* Zr$_{2}$CSn MAX phase(11-20) surface, 8.4 Å thick: PET-OMAD-S (machine-learned potential) surface energy 2.06 J/m²
* tetragonal LaAl$_{4}$(1 0 0) surface (space group I4/mmm, No. 139), 8.7 Å thick: DFT-PBE work function 3.82 eV
* trigonal InAlNSb (space group P3m1, No. 156), neutral vacancy on the Al sublattice, 36-site supercell: DFT-PBEsol density of states within about 0.4 eV of the Fermi level 0.223 states/eV per atom
* triclinic Zr$_{2}$Sn$_{2}$S$_{3}$Se$_{5}$ (space group P1, No. 1), neutral vacancy on the Zr sublattice (next to 2 S and 4 Se), 24-site supercell: optB86b-vdW computed widest gap near the Fermi level 0.629 eV, computed gap between filled and empty levels 0.629 eV
* monoclinic HfTi$_{2}$GeO$_{8}$ (space group P2/m, No. 10), neutral vacancy on the O sublattice (next to 1 Hf and 2 Ti), 24-atom supercell, elemental reference states: RPBE (remark: doubtful: it includes the strain energy of another functional's geometry) defect formation energy 5.02 eV
* HfZrGe2O8 (space group I-4): DFT-PBE computed widest gap near the Fermi level 4.007 eV, computed gap between filled and empty levels 4.007 eV
* orthorhombic HfSnS$_{4}$(1 1 0) surface (space group Imma, No. 74), 10.3 Å thick: PBE0@PBE computed smallest direct gap 2.709 eV
* tetragonal ScInN$_{2}$ (space group P4/mmm, No. 123): DFT (r2SCAN) computed smallest direct gap 1.448 eV
* hexagonal AlCu(11-20) surface (space group P-6m2, No. 187), 8.3 Å thick: DFT (r2SCAN) work function 4.19 eV
* tetragonal Cu$_{2}$HgSnS$_{4}$ (space group I-42m, No. 121), neutral vacancy on the Sn sublattice, 32-site supercell: PBE+D3(BJ) (remark: doubtful: the moment doesn't fit the electron count, so bands are partly filled on this k-mesh) computed gap between filled and empty levels 0.000 eV
* GeCrTe3, sheet: DFT-PBE electron affinity 4.59 eV
* rock-salt SrS (space group Fm-3m): LAK volume 28.0 Å³ per atom [observed: volume 27.27 Å³/atom (diffraction)]